{"compound": "NbWTe₂S₂", "system": "nanosheet", "method": "PBE", "remark": "doubtful: it includes the strain energy of another functional's geometry", "energy of mixing from NbWS4 and NbWTe4 as such sheets [meV/atom]": -1.333}
{"compound": "CdZn2STe2", "space_group": "Cm", "system": "neutral S vacancy, 36-atom cell, from the pure elements", "method": "PET-OMat-S (machine-learned potential)", "defect formation energy [eV]": 2.69}
{"compound": "TaMoSe₄", "space_group": "P6̄m2", "system": "under -0.75% of biaxial strain in the (0001) plane", "method": "r2SCAN+rVV10", "density of states within about 0.4 eV of the Fermi level [states/eV per atom]": 0.347}
{"compound": "CdZn₄Se₅", "space_group": "I4̄m2", "system": "(100) slab, 6.2 Å film", "method": "SevenNet-l3i5 (machine-learned potential)", "surface energy [J/m2]": 0.36}
{"compound": "LiCaMg₂", "space_group": "P4/mmm", "system": "neutral interstitial boron atom, 32-atom cell, from the pure elements", "method": "PET-MAD-S 1.6 (machine-learned potential)", "defect formation energy [eV]": 1.19}
{"compound": "HfSn₂S₆", "space_group": "R3̄", "system": "nanosheet, 1 layer", "method": "HSE06@PBE", "calculated smallest direct gap [eV]": 2.145}
{"compound": "Zr2Rh", "space_group": "I4/mcm", "method": "LDA", "remark": "doubtful: it includes the strain energy of another functional's geometry", "energy of formation [eV/atom]": -0.55}
{"compound": "Bi₂InSbTe₆", "system": "nanosheet", "method": "PBEsol", "remark": "doubtful", "ionization energy [eV]": 5.09}
{"compound": "PtIn2", "space_group": "Fm-3m", "measured": "a = 6.366 Å (cubic)", "method": "r2SCAN", "lattice constant a [Å]": 6.411}
{"compound": "Ti5VN6", "space_group": "C2/m", "system": "(100) surface, 12.6 Å film", "method": "PBEsol", "density of states within about 0.2 eV of the Fermi level [states/eV per atom]": 0.449}
{"compound": "WMo2", "space_group": "P-3m1", "system": "(10-10) surface, 11.5 Å film", "method": "PBE", "remark": "doubtful: it includes the strain energy of another functional's geometry", "surface energy [J/m2]": 3.00}
{"compound": "Cs₂HgS₂", "space_group": "P2₁/c", "system": "aluminum dopant on a mercury site, 1 in 6", "method": "PBEsol", "substitution energy [eV]": 0.70}
{"compound": "LaLuO₃", "space_group": "P3m1", "system": "(112̄0) slab, 7.5 Å film", "measured": "bulk LaLuO3 (perovskite, Pnma): optical gap = 5.6 eV", "method": "PBEsol", "calculated smallest direct gap [eV]": 3.057}
{"compound": "Y₂InN₃", "space_group": "P4/mmm", "method": "r2SCAN", "lattice constant a [Å]": 3.421, "lattice constant c [Å]": 14.42, "density [g/cm³]": 6.584, "mean distance to the nearest neighbour [Å]": 2.379, "mean distance from Y to its 6 nearest neighbours [Å]": 2.417}
{"compound": "HfTi₂NiSi₄", "space_group": "Pm", "system": "manganese dopant on a titanium site (8-fold site), 12.5% Mn", "method": "vdW-DF-cx", "density of states within about 0.4 eV of the Fermi level [states/eV per atom]": 0.562, "spin polarisation near the Fermi level [%]": 0.02, "net spin moment of the cell [μB]": 1.66, "largest spin moment on one atom [μB]": 2.038}
{"compound": "Al₄AsP₃", "space_group": "P4̄3m", "method": "r2SCAN", "Vickers hardness (empirical estimate) [GPa]": 7.603, "longitudinal speed of sound in a polycrystal [km/s]": 7.535, "transverse speed of sound in a polycrystal [km/s]": 4.303, "elastic Debye temperature [K]": 515.6}
{"compound": "MgSiN₂", "space_group": "R3̄m", "system": "(101̄0) slab, 5.7 Å film", "method": "PBEsol", "work function [eV]": 5.08}
{"compound": "La₂YLuO₆", "space_group": "P3m1", "method": "PBE", "remark": "without LO-TO splitting", "top optical phonon [cm-1]": 550}
{"compound": "D03 Fe₃Ni", "system": "(110) slab, 7.9 Å film", "method": "PBE", "density of states within about 0.2 eV of the Fermi level [states/eV per atom]": 1.054, "spin polarisation near the Fermi level [%]": -56.44, "largest spin moment on one atom [μB]": 2.830}
{"compound": "Cs₂SnBr₅Cl", "space_group": "I4mm", "method": "PET-OMat-S (machine-learned potential)", "transverse speed of sound in a polycrystal [km/s]": 0.996, "elastic Debye temperature [K]": 97.44}
{"compound": "CoAgCu", "space_group": "I4mm", "system": "(110) slab, 9.2 Å film", "method": "LDA", "density of states within about 0.2 eV of the Fermi level [states/eV per atom]": 1.104, "spin polarisation near the Fermi level [%]": -72.92, "largest spin moment on one atom [μB]": 1.658}
{"compound": "MoSiC₂", "space_group": "P3m1", "system": "(112̄0) slab, 6.2 Å film", "method": "LDA", "density of states within about 0.2 eV of the Fermi level [states/eV per atom]": 0.340}
{"compound": "HfTiN2", "space_group": "Pmmn", "system": "Pb substituting for Ti, 1 in 8", "method": "PBE", "density of states within about 0.4 eV of the Fermi level [states/eV per atom]": 0.357}
{"compound": "ZrGa2-type TiAl₂", "system": "(100) slab, 7.8 Å film", "method": "PBE", "remark": "doubtful: it includes the strain energy of another functional's geometry", "surface energy [J/m2]": 1.82}
{"compound": "CdS", "space_group": "P63/mmc", "system": "(11-20) surface, 7.6 Å film", "measured": "CdS (P63mc): ionisation energy = 7.26 eV (photoemission)", "method": "PBE", "ionization energy [eV]": 6.22}
{"compound": "CaZn₂P₂", "space_group": "P3̄m1", "system": "(112̄0) slab, 4.0 Å film", "method": "PBEsol", "electron affinity [eV]": 2.95}
{"compound": "CsRbCd₂Br₆", "space_group": "Fm3̄m", "method": "AM05", "volume [Å³/atom]": 34.2}
{"compound": "SrGaAl₂Si", "space_group": "P3̄m1", "method": "r2SCAN", "remark": "doubtful: it includes the strain energy of another functional's geometry", "energy of formation [eV/atom]": -0.28}
{"compound": "TiVO₄", "space_group": "I4̄m2", "method": "PBEsol", "net moment [μB/atom]": 0.16}
{"compound": "Ru2Rh", "space_group": "C2/m", "method": "PBEsol", "density of states within about 0.2 eV of the Fermi level [states/eV per atom]": 0.947}
{"compound": "Bi₂SbAsSeTe₅", "space_group": "Pm", "system": "nanosheet, 1 layer", "method": "LDA", "ionization energy [eV]": 5.25}
{"compound": "SnSi₅C₆", "space_group": "P3m1", "system": "neutral native carbon interstitial, 36-atom cell", "method": "HSE06@PBE", "net spin moment of the cell [μB]": 2, "largest spin moment on one atom [μB]": 0.243}